praseodymium cobalt boride (Pr$_3$Co$_7$B$_2$) (P6$_3$/mmc, No. 194) by DFT (PBE) → average volume per atom 13.9 Å³ per atom
cubic perovskite GaLaO$_3$ by DFT (PBEsol) → average volume per atom 11.5 Å³ per atom [experiment: GaLaO3 (Pnma): volume = 11.74 Å³/atom (diffraction)]